Simulation summary

rev-vdW-DF2 run on InCr3O4Cl4 (Fmm2), sheet, 2 layers (remark: doubtful) finished: VBM depth below vacuum = 5.5 eV
PBE0@PBE run on Al2PAs(11-20) (R3m), 3.9 Å thick film finished: VBM depth below vacuum = 6.6 eV
GGA-PBEsol run on HfTiO4, (100) film, about 12 Å thick (on the ordered crystal's own axes), with Te for the outermost O finished: VBM depth below vacuum = 5.1 eV
TPSS run on zirconium oxide, (100)-oriented film, roughly 10 angstroms thick finished: VBM depth below vacuum = 7.3 eV
GGA-PBE run on MgZnO2(11-20) (R3m), 6.5 Å thick film finished: VBM depth below vacuum = 5.6 eV
GGA-PBE run on Cd2SSe (P3m1), (11-20) surface, 4.3 Å film finished: VBM depth below vacuum = 6.0 eV
GGA-PBEsol run on magnesium tetrahydroaluminate, atomically thin sheet finished: VBM depth below vacuum = 7.7 eV
GGA-PBE run on GaSe, sheet finished: VBM depth below vacuum = 5.8 eV
GGA-PBEsol run on cuprite dicopper oxide(111), 7.4 Å thick film finished: VBM depth below vacuum = 4.9 eV [measured: ionisation energy = 5.62 eV (cuprite, simple cubic, (111) face, 300 K, photoemission with 6 eV laser light)]
HSEsol run on InGaAl2N4(100) (I-4), 11.4 Å thick film finished: VBM depth below vacuum = 5.3 eV
LDA run on SnSiO4(100) (P-421m), 8.9 Å thick film finished: VBM depth below vacuum = 7.9 eV
GGA-PBEsol run on CuInO2 (R3m), (11-20) surface, 5.2 Å film finished: VBM depth below vacuum = 4.6 eV
HSE06 run on KSbO2(001) (C2/c), 6.9 Å thick film finished: VBM depth below vacuum = 5.2 eV
LDA run on InS (P63/mmc), sheet, 4 layers finished: VBM depth below vacuum = 6.1 eV
PBE+D3(BJ) run on CeZrO2S2 (R3m), atomically thin sheet, 1 ML (remark: doubtful) finished: VBM depth below vacuum = 6.9 eV
r²SCAN run on CsCrS2(11-20) (R-3m), 7.3 Å thick film finished: VBM depth below vacuum = 3.1 eV
r²SCAN run on 2H-silicon carbide(10-10), film thickness: 8.0 Å, termination: H finished: VBM depth below vacuum = 5.2 eV
r²SCAN run on Pb3Sn2S4Se(11-20) (R3m), 8.5 Å thick film finished: VBM depth below vacuum = 4.6 eV
HSE06 run on In2GaSe3, sheet finished: VBM depth below vacuum = 6.1 eV
HSE06 run on In3GaAs2Sb2(010) (Cm), 4.4 Å thick film finished: VBM depth below vacuum = 5.4 eV
HSE06@PBE run on bismuth(III) telluride (R-3m), atomically thin sheet, 2 monolayers finished: VBM depth below vacuum = 5.1 eV [measured: Bi2Te3 (R-3m): ionisation energy = 5.3 eV (photoemission threshold)]
PBEsol+U run on rock-salt ZnO (Fm-3m), (110) surface, 10.7 Å film finished: VBM depth below vacuum = 5.3 eV [measured: ZnO (P63mc): ionisation energy = 7.82 eV (photothreshold)]
rev-vdW-DF2 run on α-germanium monoselenide, atomically thin sheet, 4 monolayers finished: VBM depth below vacuum = 4.7 eV [measured: GeSe (orthorhombic layered, Pnma): ionisation energy = 5.48 eV (XPS)]
r²SCAN run on InAl2Sb3(11-20) (P3m1), 8.9 Å thick film finished: VBM depth below vacuum = 5.0 eV
HSE06 run on Sn3PbS2Se2, sheet (remark: doubtful) finished: VBM depth below vacuum = 4.4 eV
r²SCAN run on In4GaAlN6 (Cm), (010) surface, 10.2 Å film finished: VBM depth below vacuum = 5.3 eV
PBE+D4 run on stishovite (silicon dioxide), (001) surface, 5.4 Å thick film finished: VBM depth below vacuum = 8.2 eV [measured: SiO2 (amorphous): ionisation energy = 9.4 eV]
optB88-vdW run on InAlAsSb(11-20) (R3m), 6.5 Å thick film finished: VBM depth below vacuum = 5.0 eV
r²SCAN run on GaAl4P5(100) (Imm2), 7.7 Å thick film finished: VBM depth below vacuum = 6.0 eV
LDA run on Rb2CaHfSe4 (C2/m), (010) surface, 4.0 Å film finished: VBM depth below vacuum = 5.1 eV
GGA-PBE run on CdZnSe2(11-20) (P3m1), 10.3 Å thick film finished: VBM depth below vacuum = 5.7 eV
HSE06@PBE run on H2Al2SO3, neutral O monovacancy (site 3 of 3) in a sheet, 32 atoms per supercell (remark: doubtful) finished: VBM depth below vacuum = 3.7 eV